DFT results

CsLi2AuS2 (space group C2/m) by PBE → formation energy from the elements -0.94 eV/atom
C54 titanium digermanide by LDA (remark: doubtful: it includes the strain energy of another functional's geometry) → formation energy from the elements -0.52 eV/atom
Ga3P2N (space group Cmc21) by r2SCAN → formation energy from the elements -0.46 eV/atom
Cd11Ba (space group I41/amd, #141) by vdW-DF-cx (remark: doubtful: it includes the strain energy of another functional's geometry) → formation energy from the elements -0.20 eV/atom
Al4InBN6 (space group Cm, #8) by PBE (remark: doubtful: it includes the strain energy of another functional's geometry) → formation energy from the elements -0.90 eV/atom
K2PtC2 (space group P-3m1) by r2SCAN → formation energy from the elements -0.23 eV/atom
orthorhombic NiGe (space group Pnma) by LDA (remark: doubtful: it includes the strain energy of another functional's geometry) → formation energy from the elements -0.32 eV/atom
Ta2SeS4 (space group C2/m) by MACE-MPA-0 (machine-learned potential) (remark: doubtful: it includes the strain energy of another functional's geometry) → formation energy from the elements -0.73 eV/atom
Nb2W2S5Se3 (space group Pm) by r²SCAN+D3(BJ) → formation energy from the elements -0.98 eV/atom
RbC2N3 (space group Pbcm, #57) by PBEsol → formation energy from the elements -0.09 eV/atom
Mg3Au2AgY3 (space group Amm2, #38) by r2SCAN → formation energy from the elements -0.35 eV/atom
Pb3ZrHf2O9 (space group Amm2) by r2SCAN → formation energy from the elements -2.82 eV/atom
AgCrSeTe (space group R3m) by PET-OMat-S (machine-learned potential) → formation energy from the elements -0.06 eV/atom
1T-tantalum disulphide (space group P-3m1, #164), free-standing 2D crystal, 1 layer by rev-vdW-DF2 → formation energy from the elements -1.09 eV/atom
Fe2SeTe (space group Pmmn, #59) by LDA (remark: doubtful: it includes the strain energy of another functional's geometry) → formation energy from the elements -0.10 eV/atom
VTaTi2Ge4Si4 (space group C222, #21) by PET-OMat-S (machine-learned potential) → formation energy from the elements -0.39 eV/atom
GeSiO4 (space group Cmmm, #65) by PBE (remark: doubtful: it includes the strain energy of another functional's geometry) → formation energy from the elements -2.07 eV/atom
AlSc2N3 (space group P21/m, #11) by LDA → formation energy from the elements -2.26 eV/atom
Ge3N2O3 (space group Cmcm, #63) by MACE-MPA-0+D3(BJ) (machine-learned potential) → formation energy from the elements -1.03 eV/atom
TiOBr (space group Pmmn), sheet, 1 layer by PBE+D3(BJ) → formation energy from the elements -2.19 eV/atom
LiAlS2 (lithium aluminum disulfide) (space group R3m, #160) by PET-OMAD-S (machine-learned potential) → formation energy from the elements -1.15 eV/atom
Sc2YN3 (space group Cmcm, #63) by r²SCAN+D3(BJ)-ATM → formation energy from the elements -2.11 eV/atom
Rb2KAsClF5 (space group I4mm) by SCAN (remark: doubtful: it includes the strain energy of another functional's geometry) → formation energy from the elements -2.56 eV/atom
GeSiN2O (space group Cc) by BLYP (remark: doubtful: it includes the strain energy of another functional's geometry) → formation energy from the elements -1.03 eV/atom
Ge5Sn2C5 (space group Pm, #6) by PET-OMat-S (machine-learned potential) → formation energy from the elements 0.69 eV/atom
Zn2MgO3 (space group Imm2, #44) by PBE+D3 (remark: doubtful: it includes the strain energy of another functional's geometry) → formation energy from the elements -1.85 eV/atom
B2 IrAl (space group Pm-3m) by LDA → formation energy from the elements -0.97 eV/atom; vs experimental value: formation enthalpy = -185 kJ/mol, or -0.961 eV per atom (give or take 0.018, by direct synthesis calorimetry)
Sn2AuCu2Ag (space group I4mm, #107) by PET-MAD-S 1.6 (machine-learned potential) → formation energy from the elements 0.03 eV/atom
ScGaAl2SiO8 (space group Cm) by SevenNet-0 (machine-learned potential) → formation energy from the elements -2.72 eV/atom
Co4Mo5TiSi6 (space group Amm2, #38) by r2SCAN → formation energy from the elements -0.44 eV/atom
Ga4AlAs4Sb (space group Cm) by PBE (remark: doubtful: it includes the strain energy of another functional's geometry) → formation energy from the elements -0.31 eV/atom
PtSnSe (space group P213) by PET-OMat-S (machine-learned potential) → formation energy from the elements -0.55 eV/atom